Calculated properties

## monoclinic Pd2Ni2SiGe3 [Pm]
AM05 results
remark: doubtful: it includes the strain energy of another functional's geometry
formation energy: -0.46 eV/atom

## trigonal MoSi2C3 [P3m1]
rVV10 results
formation energy: 0.11 eV/atom

## Hg2Ga2Se3Te [P3m1]
LDA results
remark: doubtful: it includes the strain energy of another functional's geometry
formation energy: -0.22 eV/atom

## rhombohedral Ga4Al3N7 [R3m]
PET-OMat-S (machine-learned potential) results
formation energy: -0.91 eV/atom

## orthorhombic WMoGe2Si2 [Amm2]
PBE results
formation energy: -0.20 eV/atom

## tetragonal Al2Pt [P4/mmm]
PBE results
formation energy: -0.59 eV/atom
lab value: Al2Pt (Fm-3m): formation enthalpy -252 kJ/mol (quoted from the de Boer and Pretorius compilations)

## monoclinic ZrGeSi4N8 [Pm]
PET-MAD-S 1.6 (machine-learned potential) results
formation energy: -1.07 eV/atom

## tetragonal YMn4Ga8 [I4/mmm]
PBE results
formation energy: -0.25 eV/atom

## trigonal InGaSeTe [P3m1]
PET-OMat-S (machine-learned potential) results
remark: doubtful: it includes the strain energy of another functional's geometry
formation energy: -0.41 eV/atom

## trigonal InBP2 [P3m1]
r2SCAN results
formation energy: 0.08 eV/atom

## trigonal InGaAl4N6 [P3m1]
PET-MAD-S 1.6 (machine-learned potential) results
formation energy: -1.17 eV/atom

## rhombohedral Al4C2Ge [R3m]
LDA results
formation energy: 0.16 eV/atom

## orthorhombic Ba2Ge [Pnma]
PET-OMAD-S (machine-learned potential) results
formation energy: -0.52 eV/atom

## trigonal Li13Sn5 [P-3m1]
PBEsol results
formation energy: -0.44 eV/atom

## orthorhombic ordered PdGe0.5Si0.5 [Pmc21]
WC results
remark: doubtful: it includes the strain energy of another functional's geometry
formation energy: -0.50 eV/atom

## orthorhombic Al3SbP2As2 [Fmm2]
PBE results
formation energy: -0.25 eV/atom

## tetragonal ordered Ge0.8Sn0.2 [I-4m2]
PET-MAD-S 1.6 (machine-learned potential) results
formation energy: 0.03 eV/atom

## alpha-strontium manganese trioxide [P63/mmc]
PBEsol results
remark: not the ground state
formation energy: -2.39 eV/atom

## cubic Ni2CuSn [Fm-3m]
r2SCAN results
formation energy: -0.09 eV/atom

## ThPd4Al8 [I4/mmm]
PET-OMat-S (machine-learned potential) results
formation energy: -0.69 eV/atom

## Sn3CO8 [P3m1]
r2SCAN results
remark: doubtful: it includes the strain energy of another functional's geometry
formation energy: -1.07 eV/atom

## monoclinic ordered InP0.25As0.75 [Pc]
optB88-vdW results
remark: doubtful: it includes the strain energy of another functional's geometry
formation energy: -0.18 eV/atom

## trigonal PtOTe [P3m1]
PBEsol results
formation energy: -0.29 eV/atom

## tetragonal Ca3MnReS7 [I4mm]
revPBE results
remark: doubtful: it includes the strain energy of another functional's geometry
formation energy: -1.00 eV/atom